IrSc2SrO6 (P-3m1) | r²SCAN | formation energy -2.52 eV per atom
Sn3SbAs (R-3m) | r2SCAN+rVV10 | formation energy 0.01 eV per atom
MnFeCo2Al4 (Imm2) | r²SCAN | formation energy -0.37 eV per atom
Ga3LuO6 (P2_1/c) | r²SCAN | formation energy -2.49 eV per atom
Mo4V2LiN8 (Cmcm) | GGA-PBEsol | formation energy -0.83 eV per atom
WCuSi (P2/c) | r²SCAN | formation energy -0.10 eV per atom
Ag3Sb (Pmmn), non-spin-polarized | r2SCAN+rVV10 | formation energy 0.04 eV per atom [experiment: Ag3Sb (Pmmn): formation enthalpy = 1.13 kJ/mol, or 0.002928 eV/atom (powder, EMF of galvanic cells)]
SrCu3Al2Os2O12 (Pn-3) | r2SCAN+U | formation energy -1.89 eV per atom
Fe4SrO7 (P-31c) | r2SCAN+U | formation energy -1.96 eV per atom
AlTiN (R-3m) | r²SCAN | formation energy -1.26 eV per atom
VBi2Te5 (Pm) | r2SCAN+rVV10 | formation energy -0.32 eV per atom
Co2Mn2VO6(PO4) (C2) | r2SCAN+U | formation energy -2.05 eV per atom
Cu3GeO5 (P63/mmc) | r²SCAN | formation energy -0.83 eV per atom
Be4Ge5As6Te (F-43m) | HSEsol | formation energy -0.24 eV per atom
Mo3Mn (P4/nmm) | r²SCAN | formation energy 0.05 eV per atom
InRhSb2 (Cmce) | r2SCAN+rVV10 | formation energy -0.27 eV per atom
CuSr4O5 (Pmmn) | r²SCAN | formation energy -2.57 eV per atom
Y3SbO6 (I2_13) | r²SCAN | formation energy -3.18 eV per atom
TiY4Sb5 (Pmmn) | r2SCAN+rVV10 | formation energy -1.22 eV per atom
WMn2B4 (Immm) | r²SCAN | formation energy -0.39 eV per atom
AlTlPm2Li4 (R-3m) | r²SCAN | formation energy -0.28 eV per atom
iron(III) phosphate (FePO4) (C2) | r2SCAN+U | formation energy -1.88 eV per atom [experiment: FePO4 (phase not stated): formation enthalpy = -299.6 kcal/mol (298 K)]
Ir4OsRu2Re (Amm2) | r²SCAN | formation energy -0.11 eV per atom
Ag3Mg3Sc4 (P4/nmm) | r²SCAN | formation energy -0.17 eV per atom